Calculated properties

Zn4SSeTe2 (Pm) / GGA-PBEsol / V/N: 24 Å³/atom
L12 Fe3Ga (Pm-3m) / PET-OMat-S (machine-learned potential) / V/N: 12 Å³/atom; vs measured: volume 12.67 Å³/atom (diffraction)
WTe2 (Pmn21) / PBE+D3(BJ) / V/N: 25 Å³/atom
TiNiSi (F-43m) / GGA-PBEsol / V/N: 14 Å³/atom; vs measured: TiNiSi (Pnma): volume 13.19 Å³/atom (diffraction)
SiSb2O7 (P6_3/m) / SevenNet-0 (machine-learned potential) / V/N: 15 Å³/atom
GeZrO4 (P2_1/m) / GGA-PBE / V/N: 12 Å³/atom; vs measured: GeZrO4 (I41/a): volume 10.41 Å³/atom (diffraction)
Cd3MgZn2Te6 (P31m) / GGA-PBEsol / V/N: 32 Å³/atom
TiO2 (P3_121) / GGA-PBEsol / V/N: 20 Å³/atom; vs measured: TiO2 (P42/mnm): volume 10.41 Å³/atom (diffraction)